compound, space group, system, theory, remark, result, observed
Ba2HfOS3, Immm, -, WC, -, volume 23.7 A^3/atom, -
Ba2Mn2Rh2As3P, C2, at 1.5 GPa, PET-MAD-S 1.6 (machine-learned potential), -, volume 20.2 A^3/atom, -
VCu, No. 123, on the lattice of VRh, SCAN, -, DOS within ~0.2 eV of EF 1.266 states/eV per atom; average electron speed at the Fermi level 3.037 10⁵ m/s, -
CoPd5Si3, No. 119, -, PET-OMat-S (machine-learned potential), -, volume 15.0 A^3/atom, -
Pt7Sn, No. 225, -, HSE06, doubtful: it includes the strain energy of another functional's geometry, heat of formation -0.27 eV atom⁻¹, -
K2CaTa2O7, No. 139, -, SevenNet-0 (machine-learned potential), -, B0 95 GPa, -
ScRhPtSn, I-4m2, +4.5% biaxial strain in the (110) plane, PET-OMAD-S (machine-learned potential), -, volume 17.6 A^3/atom, -
Mg3Pt3Zn2, Immm, -, r2SCAN, -, volume 15.2 A^3/atom, -
Ba2SrWSe6, No. 12, -, SG4, -, calculated band gap Eg 0.00 eV, -
Pd5Pt, P-62m, -, PBEsol, -, stiffness matrix element C33 316.4 GPa; stiffness matrix element C44 34.38 GPa; isotropic Poisson ratio (VRH) 0.394; isotropic aggregate VP 4.532 km s⁻¹; polycrystalline transverse sound velocity 1.894 km s⁻¹; Debye temperature (elastic) 260.5 K, -
BiNbO4, No. 15, "+1.5% biaxial strain in the (010) plane, other dimensions held", r2SCAN, -, strain energy Es 5.954 meV atom⁻¹; half-trace of the in-plane stress tensor (compression negative) 5.061 GPa, -
Ti2Nb3CrN6, P3m1, on the lattice of Hf2Nb3CrN6, OFR2, -, magnetization M 0.20 Bohr magnetons per atom, -
COSe, No. 160, on the lattice of COS, DSH, -, "calculated direct gap Eg,dir 7.186 eV", -
PtCuO2, No. 10, on the lattice of PtAgO2, HSE06, -, calculated band gap Eg 1.11 eV, -
NaCaLuF6, No. 143, -, PET-MAD-S 1.6 (machine-learned potential), -, stiffness matrix element C44 53.57 GPa; isotropic Poisson ratio (VRH) 0.264; isotropic aggregate VP 5.238 km s⁻¹; polycrystalline transverse sound velocity 2.964 km s⁻¹; Debye temperature (elastic) 431.3 K, -
MnFe2MgN, No. 123, +2% biaxial strain in the (001) plane, SOGGA, -, DOS within ~0.2 eV of EF 0.807 states/eV per atom; spin polarization near EF -39.62 %; largest atomic spin magnetic moment 1.639 μ_B; magnetocrystalline anisotropy K per atom (K > 0 for an easy axis) -0.021 meV atom⁻¹; MAE per unit volume (positive for easy-axis anisotropy) -0.309 MJ/m³; local orbital moment on the most magnetic species 0.033 μ_B, -
anti-CdI2-type Ti2O, -, -0.5% uniaxial strain along [0001], r2SCAN, -, cell parameter a 2.961 Å; cell parameter along the c axis 4.796 Å; density ρ 5.096 g/cm3; average nearest-neighbor distance 2.142 Å; distance from oxygen to the closest atom in its first coordination shell 2.142 Å; longest center-to-vertex distance in the O coordination polyhedron 2.142 Å, "unstrained Ti2O (anti-CdI2 type, P-3m1): a = 2.96 Å (298 K); unstrained Ti2O (hexagonal, P-3m1): density = 5 g/cm³ (X-ray density)"
Hf2Ag, No. 65, -, LDA, -, DOS within ~0.2 eV of EF 1.247 states/eV per atom, -
Rb3RhO4, No. 139, on the lattice of Cs3RhO4, r2SCAN, -, average nearest-neighbor distance 2.324 Å; average Rb-site bond length (first coordination sphere) 3.111 Å, -
WO3, No. 167, on the lattice of TeO3, HSE06, -, calculated band gap Eg 2.73 eV, unstrained WO3 (P21/c): band gap = 2.7 eV (indirect)
Ag2CdPbO4, P2/m, -, BEEF-vdW, -, volume 15.0 A^3/atom, -
In2Ga2PSb3, P-4m2, -, PBEsol, -, G_VRH 27.43 GPa; aggregate Young's modulus Y (VRH) 69.99 GPa; stiffness matrix element C11 93.19 GPa; stiffness matrix element C12 23.36 GPa; stiffness matrix element C13 39.12 GPa; stiffness matrix element C33 78.40 GPa, -
Au2HgSiSSe3, No. 8, -, PBEsol, doubtful: it relaxed to a cell whose proportions differ from the given one's by over 8%, volume 23.6 A^3/atom, -
FeCo6Ga3, No. 11, -1.5% uniaxial strain along [100], r2SCAN, -, magnetization M 1.12 Bohr magnetons per atom, -
Ti3HfC4, No. 65, -1% biaxial strain in the (001) plane, optB88-vdW, -, DOS within ~0.2 eV of EF 0.149 states/eV per atom, -
As2S2Se, No. 166, -0.75% biaxial strain in the (0001) plane, r2SCAN, -, electron band mass 0.18 m₀, -
PdTe, Fm-3m, -, HSEsol, -, volume 20.6 A^3/atom, PdTe (P63/mmc): volume = 21.17 Å³/atom (diffraction)
FeS, No. 187, at 3 GPa, HSE06, not the ground state, DOS within ~0.2 eV of EF 0.204 states/eV per atom; spin polarization near EF 9.66 %; largest atomic spin magnetic moment 3.459 μ_B, "FeS (hexagonal) at ambient pressure: ordered moment = 4 μB (for Fe, neutron diffraction)"
CdHgS2, No. 160, +0.75% biaxial strain in the (10-10) plane, PBEsol, -, volume 25.2 A^3/atom, -
VFe2Pd6, Fmmm, -3% uniaxial strain along [001], BEEF-vdW, doubtful, magnetization M 0.57 Bohr magnetons per atom, -
calcite-type AlBO3, R-3c, -, TPSS, -, directional harmonic mean hole mass ⟨1/mh*⟩⁻¹ 1.248 m₀, -
Ta2TiO6, No. 12, C2/m order with 33% unlike pairs, MACE-MPA-0 (machine-learned potential), -, volume 11.7 A^3/atom, -